compound, space group, theory, result, experimental value
hafnium titanium zirconium oxide (HfTiZr2O8), P-42m, DFT (PBE), calculated density 6.744 g/cm3; mean nearest-neighbour (NN) spacing 2.006 Å; length of lattice vector a 5.086 Å; c lattice constant 5.111 Å; mean nearest-neighbour (NN) distance of hafnium for a coordination number of 4 2.131 Å; mean nearest-neighbour (NN) distance of titanium for a coordination number of 4 1.871 Å, -
ZnMgHgCdSe4, Aem2, DFT (PBE), calculated density 5.407 g/cm3; mean nearest-neighbour (NN) spacing 2.557 Å; length of lattice vector a 8.553 Å; length of lattice vector b 8.557 Å; c lattice constant 12.06 Å; mean nearest-neighbour (NN) distance of zinc for a coordination number of 4 2.496 Å, -
TaYSe5S, Pm, r2SCAN+D3(BJ), calculated density 6.221 g/cm3; mean nearest-neighbour (NN) spacing 2.495 Å; length of lattice vector a 5.363 Å; length of lattice vector b 3.659 Å; c lattice constant 9.548 Å; angle between the a and c axes of the conventional cell 96.98 °, -
yttrium thorium phosphide (YThP4), Pmn21, DFT (PBEsol), calculated density 6.257 g/cm3; mean nearest-neighbour (NN) spacing 2.689 Å; length of lattice vector a 3.708 Å; length of lattice vector b 6.723 Å; c lattice constant 9.471 Å; mean nearest-neighbour (NN) distance of thorium for a coordination number of 9 2.940 Å, -
In3AsP2, Cc, r2SCAN meta-GGA, calculated density 5.002 g/cm3; mean nearest-neighbour (NN) spacing 2.571 Å; length of lattice vector a 7.315 Å; length of lattice vector b 12.67 Å; c lattice constant 7.313 Å; angle between the a and c axes of the conventional cell 109.5 °, -
NaCl-type hafnium carbide, -, DFT (PBE), calculated density 12.61 g/cm3; mean nearest-neighbour (NN) spacing 2.323 Å; mean nearest-neighbour (NN) distance of hafnium for a coordination number of 6 2.324 Å, "density = 12.3 g/cm³ (rocksalt, 298 K)"
intermetallic LiLa3Ag4, Im-3m, DFT (PBEsol), calculated density 7.210 g/cm3; mean nearest-neighbour (NN) spacing 3.174 Å; length of lattice vector a 7.330 Å; mean nearest-neighbour (NN) distance of lithium for a coordination number of 8 3.174 Å; mean nearest-neighbour (NN) distance of lanthanum for a coordination number of 8 3.174 Å, -
hafnium titanium nitride (Hf3TiN4), Pm-3m, DFT-LDA, calculated density 12.38 g/cm3; mean nearest-neighbour (NN) spacing 2.205 Å; length of lattice vector a 4.410 Å; mean nearest-neighbour (NN) distance of titanium for a coordination number of 6 2.205 Å; mean nearest-neighbour (NN) distance of hafnium for a coordination number of 6 2.205 Å, -
Ca3Hg3AsP2, P-6, DFT (PBEsol), calculated density 7.065 g/cm3; mean nearest-neighbour (NN) spacing 2.880 Å; length of lattice vector a 7.489 Å; c lattice constant 4.156 Å; mean nearest-neighbour (NN) distance of arsenic for a coordination number of 9 3.033 Å; mean nearest-neighbour (NN) distance of phosphorus for a coordination number of 9 2.930 Å, -
Rb5CsO2Br2, I4/mmm, DFT (PBE), calculated density 3.495 g/cm3; mean nearest-neighbour (NN) spacing 3.038 Å; length of lattice vector a 7.898 Å; c lattice constant 11.46 Å; mean nearest-neighbour (NN) distance of rubidium for a coordination number of 2 2.796 Å; mean nearest-neighbour (NN) distance of cesium for a coordination number of 2 2.922 Å, -
MoTa2VO8, Cm, DFT (PBE), calculated density 6.662 g/cm3; mean nearest-neighbour (NN) spacing 1.927 Å; length of lattice vector a 12.27 Å; length of lattice vector b 4.011 Å; c lattice constant 6.729 Å; angle between the a and c axes of the conventional cell 106.5 °, -
zirconium tin oxide (ZrSn3O8), Fmm2, DFT (PBE), calculated density 2.583 g/cm3; mean nearest-neighbour (NN) spacing 1.943 Å; length of lattice vector a 6.349 Å; length of lattice vector b 15.21 Å; c lattice constant 15.31 Å; mean nearest-neighbour (NN) distance of tin for a coordination number of 4 1.944 Å, -
aluminum indium gallium arsenide (Al2InGa3As6), Cm, r2SCAN meta-GGA, calculated density 4.833 g/cm3; mean nearest-neighbour (NN) spacing 2.464 Å; length of lattice vector a 21.11 Å; length of lattice vector b 4.062 Å; c lattice constant 7.030 Å; angle between the a and c axes of the conventional cell 109.4 °, -
KRb2AsCl5F, I4mm, r2SCAN meta-GGA, calculated density 2.723 g/cm3; mean nearest-neighbour (NN) spacing 2.597 Å; length of lattice vector a 7.677 Å; c lattice constant 9.960 Å; nearest-neighbor distance averaged over F atoms 1.911 Å; nearest-neighbor distance averaged over Cl atoms 2.518 Å, -
β-yttrium disilicate, C2/m, DFT (PBEsol), calculated density 4.034 g/cm3; mean nearest-neighbour (NN) spacing 1.744 Å; length of lattice vector a 6.855 Å; length of lattice vector b 8.965 Å; c lattice constant 4.736 Å; angle between the a and c axes of the conventional cell 101.8 °, "density = 4.02 g/cm³ (β, theoretical (X-ray) density), a = 6.9, b = 8.98, c = 4.72 Å (on the paper's own axes)"
Ga5AlP6, Cm, DFT (PBE), calculated density 3.726 g/cm3; mean nearest-neighbour (NN) spacing 2.382 Å; length of lattice vector a 20.22 Å; length of lattice vector b 3.895 Å; c lattice constant 6.739 Å; angle between the a and c axes of the conventional cell 109.4 °, -
Li9Sb2As, Cmcm, DFT (PBEsol), calculated density 2.885 g/cm3; mean nearest-neighbour (NN) spacing 2.606 Å; length of lattice vector a 13.66 Å; length of lattice vector b 7.901 Å; c lattice constant 8.122 Å; mean nearest-neighbour (NN) distance of antimony for a coordination number of 11 2.849 Å, -
Sn6Ge3PbSi2, C2, DFT (PBE), calculated density 5.361 g/cm3; mean nearest-neighbour (NN) spacing 2.674 Å; length of lattice vector a 13.99 Å; length of lattice vector b 6.279 Å; c lattice constant 8.863 Å; angle between the a and c axes of the conventional cell 108.3 °, -
scandium yttrium gallium nitride (Sc8YGaN10), P2/m, DFT (PBEsol), calculated density 4.806 g/cm3; mean nearest-neighbour (NN) spacing 2.223 Å; length of lattice vector a 5.505 Å; length of lattice vector b 3.177 Å; c lattice constant 13.16 Å; angle between the a and c axes of the conventional cell 98.67 °, -
Bi4Pt4Hf2SrBa, R3m, DFT (PBEsol), calculated density 11.67 g/cm3; mean nearest-neighbour (NN) spacing 2.780 Å; length of lattice vector a 4.647 Å; c lattice constant 50.19 Å; mean nearest-neighbour (NN) distance of strontium for a coordination number of 10 3.290 Å; mean nearest-neighbour (NN) distance of barium for a coordination number of 10 3.488 Å, -
Ag5Cl3Br2, Immm, DFT (PBEsol), calculated density 6.298 g/cm3; mean nearest-neighbour (NN) spacing 2.730 Å; length of lattice vector a 3.922 Å; length of lattice vector b 5.552 Å; c lattice constant 19.51 Å; mean nearest-neighbour (NN) distance of bromine for a coordination number of 6 2.815 Å, -
indium scandium nitride (In2ScN3), Cmc21, DFT (PBE), calculated density 5.646 g/cm3; mean nearest-neighbour (NN) spacing 2.142 Å; length of lattice vector a 3.570 Å; length of lattice vector b 18.43 Å; c lattice constant 5.661 Å; mean nearest-neighbour (NN) distance of scandium for a coordination number of 4 2.114 Å, -
intermetallic CoIrGa6, Pmn21, DFT (PBEsol), calculated density 8.486 g/cm3; mean nearest-neighbour (NN) spacing 2.383 Å; length of lattice vector a 6.532 Å; length of lattice vector b 6.340 Å; c lattice constant 6.326 Å; mean nearest-neighbour (NN) distance of iridium for a coordination number of 8 2.512 Å, -
TaNb2VO8, P-1, DFT (PBE), calculated density 6.448 g/cm3; mean nearest-neighbour (NN) spacing 2.023 Å; length of lattice vector a 4.824 Å; length of lattice vector b 5.690 Å; c lattice constant 5.693 Å; mean nearest-neighbour (NN) distance of niobium for a coordination number of 6 2.035 Å, -